Computed values

revPBE run on Mg4Zn3O7 (C2/m), (100) surface, 9.5 Å film finished: ionization energy = 4.06 eV
rSCAN run on LiSi₂N₃ (Cmc2₁, No. 36) (remark: doubtful: it includes the strain energy of another functional's geometry) finished: formation energy per atom = -1.28 eV/atom
HSEsol run on BiSbTe3 (R3m), sheet, 2 layers finished: calculated energy band gap = 0.81 eV
DFT-PBEsol run on SnSe2 (I-42d) finished: average volume per atom = 30.1 Å^3/atom; vs observed: SnSe2 (P-3m1): volume = 25.73 Å³/atom (diffraction)